Computed values

Task: estimate the DSH result for PbTiO3 in No. 161.
Answer: median energy of optical transitions 7.783 eV

Experimentally, Ti0.5Zr0.5O2 (alloy, Pbcn) has a band gap of 3.65 eV (diffuse reflectance at room temperature).
Q: What does RS-DDH give for ordered Ti0.5Zr0.5O2 in No. 12?
A: The computed band gap is 5.00 eV.

Task: estimate the HISS result for SnPt2STe4Se in No. 8 (+1.5% shear strain between [001] and [010]).
Answer: computed band gap 0.00 eV

Q: What does PBEsol give for ordered Sn0.6Ge0.4 in No. 44 (-1% uniaxial strain along [001])?
A: The electronic density of states near the Fermi level (within about 0.2 eV) is 0.089 states/eV per atom, the strain energy E_s is 0.515 meV per atom and the uniaxial normal stress (compression negative) is -0.488 GPa.

Task: estimate the optB88-vdW result for YSc2AlN4 in Cm.
Answer: electron band mass 0.28 m_0

Q: What does HSE06 give for Sr2CaB2Se6 in No. 12?
A: The electron band mass is 0.80 m_0.

Task: estimate the SCAN result for Bi2TeO6 in No. 41 (-1.5% biaxial strain in the (001) plane).
Answer: computed minimum vertical band gap 1.967 eV

Q: What does PET-OMat-S (machine-learned potential) give for FeCo7 in Cmmm?
A: The mean atomic volume is 11.0 Å3/atom.

Q: What does PET-MAD-S 1.6 (machine-learned potential) give for Ag2CuAl3 in No. 156?
A: The C44 is 23.96 GPa, the polycrystalline Poisson's ratio ν (Hill average) is 0.361, the longitudinal sound speed in the polycrystalline material is 4.646 km/s, the polycrystalline transverse sound velocity is 2.167 km/s and the Debye characteristic temperature from elastic data is 290.9 K.

Q: What does HISS give for C26H26Br2N2Se3 in No. 2?
A: The computed band gap is 1.53 eV.

Q: What does PET-OMAD-S (machine-learned potential) give for Sc4Hf2TlIn in No. 123 (+0.75% biaxial strain in the (001) plane)?
A: The strain energy E_s is 0.377 meV per atom and the average in-plane stress (tensile positive) is 0.365 GPa.

Q: What does HSE06 give for MnCo2Ir2ZnGa2 in P4mm (remark: doubtful)?
A: The mean atomic volume is 13.2 Å3/atom.

Task: estimate the PET-MAD-S 1.6 (machine-learned potential) result for SnSi6C3Ge4 in No. 160.
Answer: lowest optical phonon frequency at Γ (imaginary shown as negative) 44.23 cm^-1

In the lab, unstrained SeO2 (P42/mbc) shows a refractive index of 1.76 (at 589 nm).
Task: estimate the HSE06+BSE result for SeO2 in No. 26 (+1% biaxial strain in the (010) plane).
Answer: ground-state direct-exciton binding energy 1.199 eV, lowest optically allowed excitonic transition energy 4.196 eV, E_onset (α = 10 μm⁻¹) 4.028 eV, reflectance R at λ = 589 nm 13.02 % and index of refraction at 589 nm 2.129

Q: What does GFN1-xTB (tight binding) give for NbW2S5Te in No. 8 (-0.5% biaxial strain in the (010) plane)?
A: The electronic density of states near the Fermi level (within about 0.2 eV) is 0.734 states/eV per atom, the strain energy E_s is 0.370 meV per atom and the average in-plane stress (tensile positive) is -0.616 GPa.

Q: What does PBEsol give for ZrGeO4 in No. 119?
A: The ε(0) is 13.4.

Q: What does PBEsol give for Zr2NiBiP in No. 194?
A: The electronic density of states near the Fermi level (within about 0.2 eV) is 0.815 states/eV per atom.

Q: What does rev-vdW-DF2 give for Ag2MoBr6 in No. 148?
A: The electronic density of states near the Fermi level (within about 0.2 eV) is 0.522 states/eV per atom, the spin polarization ratio near the Fermi energy is 99.86 % and the highest spin moment of any atom is 1.776 Bohr magnetons.

Task: estimate the BEEF-vdW result for TaMnSe5 in No. 11 (no spin).
Answer: electronic density of states near the Fermi level (within about 0.4 eV) 0.518 states/eV per atom and energy relative to the FM-initialized state 585.8 meV per Mn atom

In experiments on NaCrSe2 (R-3m), the volume is 20.34 Å³/atom (4 K, diffraction).
Task: estimate the PET-OMat-S (machine-learned potential) result for NaCrSe2 in No. 166.
Answer: mean atomic volume 21.1 Å3/atom

Q: What does BEEF-vdW give for Re5S2Se4Te4 in No. 156?
A: The electronic density of states near the Fermi level (within about 0.4 eV) is 0.731 states/eV per atom.

Task: estimate the PBEsol result for MgHf2N in R-3m (started as R-3m).
Answer: ΔE_f -0.97 eV/atom

Q: What does HSE06 give for Pb4N2HCl in No. 166?
A: The computed band gap is 0.00 eV.

Q: What does WC give for LuF3 in No. 221 (+2.4% uniaxial strain along [001], other dimensions held)?
A: The strain energy E_s is 7.197 meV per atom and the uniaxial normal stress (compression negative) is 4.941 GPa.